DFT results

[DFT (PBEsol)] Sn2SSe (R-3m): calculated density = 5.792 g/cm3, average nearest-neighbor distance = 2.903 angstrom, lattice parameter a = 4.137 angstrom, length of lattice vector c = 20.22 angstrom, average distance from the Sn site to its 6 nearest neighbors = 2.924 angstrom
[DFT-LDA] SiGe2N4 (P2_1/m, No. 11): average volume per atom = 11.3 A^3/atom
[vdW-DF-cx] TiBiRu2O6 (R3), +2% biaxial strain in the (11-20) plane: net magnetization = 0.09 μ_B/atom
[DFT (PBEsol)] Mg2TiSiO6 (R3, No. 146), -1.2% [11-20] uniaxial strain (remark: doubtful): hole eff. mass (directional harmonic avg.) = 1.911 m_0
[hybrid DFT (HSE06)] Cs2TiF6 (caesium hexafluorotitanate) (P-3m1, No. 164), keeping the Cs2HfF6 lattice: computed band gap = 7.17 eV
[DFT (PBE)] layered lithium nickelate (R-3m, No. 166), under biaxial strain of -1.5% in the (0001) plane: Fermi-surface average of v_F = 1.614 10⁵ m/s, spin polarisation of the electronic states near the Fermi level = 99.97 %, maximum site-projected spin moment = 0.766 μ_B, E_strain = 4.198 meV per atom, average in-plane stress (σ_xx + σ_yy)/2 (tensile > 0) = -4.986 GPa
[PET-OMAD-S (machine-learned potential)] V2Se5 (I4/mmm) (remark: without LO-TO splitting): maximum zone-center phonon frequency (no LO-TO splitting) = 315 cm⁻¹
[PET-OMAD-S (machine-learned potential)] W5MoN6 (Imm2): ΔH_f = -0.34 eV atom⁻¹
[DFT (PBEsol)] ordered YSc0.5Ga0.5N2 (P2/m, No. 10): calculated density = 5.839 g/cm3, average nearest-neighbor distance = 2.248 angstrom, lattice parameter a = 5.682 angstrom, unit-cell edge length b = 3.255 angstrom, length of lattice vector c = 5.767 angstrom, lattice angle β of the conventional cell = 111.7 degrees
[PBE+D3(BJ)] Mo2S3Te (P3m1), +0.75% uniaxial strain along [0001]: computed smallest direct gap = 0.982 eV
[PBE+D3(BJ)] LiBr (lithium bromide) (Pm-3m, No. 221): computed smallest direct gap = 3.840 eV; vs measured: LiBr (NaCl structure, Fm-3m): band gap 7.6 eV
[WC] YbSi (Cmcm, No. 63), +1.6% [100] uniaxial strain (remark: doubtful: the average over energy may be far from the value at the Fermi level itself, and can even change the other way): mean density of states in a window of roughly ±0.2 eV centred on E_F = 2.905 states/eV per atom
[TPSS] CoNi3Si8 (P4/mmm, No. 123): computed band gap = 0.00 eV
[r2SCAN+SOC] ZrTa2C3 (C2/m, No. 12): mean density of states in a window of roughly ±0.4 eV centred on E_F = 0.271 states/eV per atom
[GFN1-xTB (tight binding)] ordered CuCl0.5Br0.5 (P3m1, No. 156): hole eff. mass (directional harmonic avg.) = 2.578 m_0, Voigt–Reuss–Hill shear modulus = 12.04 GPa, Young's modulus (Voigt–Reuss–Hill average) = 33.65 GPa, elastic stiffness c11 = 71.11 GPa, elastic stiffness c12 = 46.98 GPa
[optB88-vdW] rock-salt indium(III) arsenide: computed band gap = 0.00 eV; vs measured: InAs (F-43m): band gap 0.35 eV (300 K)
[DFT (PBE)] post-perovskite calcium iridate, under biaxial strain of -1% in the (001) plane: net magnetization = 0.16 μ_B/atom; vs measured: unstrained CaIrO3 (Cmcm): saturation moment per atom 0.008 μB (polycrystal, 5 K, SQUID magnetometry)
[AM05] HfZrN2 (P-6m2), P-6m2 order with 50% unlike pairs (remark: doubtful: the k-mesh, or the interpolation on it, may be too coarse): mean density of states in a window of roughly ±0.4 eV centred on E_F = 0.239 states/eV per atom
[DFT (PBEsol)] L12 Pt3Al, under biaxial strain of -1.6% in the (001) plane: average volume per atom = 14.3 A^3/atom
[GW (G0W0@PBE)] Mg2PI (R3m, No. 160): computed band gap = 2.16 eV
[DFT (r2SCAN)] double perovskite Ba2ScSbO6: average volume per atom = 13.9 A^3/atom
[DFT (r2SCAN)] spinel tricobalt tetrasulfide, under biaxial strain of +2.25% in the (001) plane: lowest optical phonon frequency at Γ (imaginary shown as negative) = 150.0 cm⁻¹
[PBE+U] SrMnNiF7 (C2, No. 5): average volume per atom = 12.9 A^3/atom
[hybrid DFT (HSE06)] Sc2Ge2Te5 (P-3m1): computed smallest direct gap = 1.066 eV
[DFT (r2SCAN)] α-vanadium(V) oxide (Pmmn, No. 59), under biaxial strain of -2.4% in the (001) plane: hole eff. mass (directional harmonic avg.) = 3.556 m_0, E_strain = 11.94 meV per atom, average in-plane stress (σ_xx + σ_yy)/2 (tensile > 0) = -6.324 GPa
[DFT (r2SCAN)] hcp Ru (P63/mmc), +2% biaxial strain in the (0001) plane: computed band gap = 0.00 eV; vs measured: unstrained Ru (hexagonal, P63/mmc): band gap 0 eV (a metal, no gap)
[DFT (PBE)] VNbCB (R3m, No. 160), keeping the VNbCN lattice (remark: doubtful: the average over energy may be far from the value at the Fermi level itself, and can even change the other way): mean density of states in a window of roughly ±0.2 eV centred on E_F = 0.454 states/eV per atom
[DFT (PBEsol)] ordered Sc0.75Al0.25N (Cmmm, No. 65): average volume per atom = 10.5 A^3/atom
[DFT (r2SCAN)] Ti2AlC MAX phase (P6_3/mmc, No. 194), at 12 gigapascals: average volume per atom = 12.9 A^3/atom
[MS2] InGaPAs (R3m): computed smallest direct gap = 0.385 eV
[PET-MAD-S 1.6 (machine-learned potential)] Ba3Mg2Hf3Sb10 (Amm2, No. 38): lowest optical phonon frequency at Γ (imaginary shown as negative) = -53.66 cm⁻¹
[DFT (PBE)] Pb7S4Se3 (R-3m, No. 166), +1.5% [0001] uniaxial strain: hole eff. mass (directional harmonic avg.) = 0.145 m_0, E_strain = 0.976 meV per atom, uniaxial stress (+ tensile, − compressive) = 0.766 GPa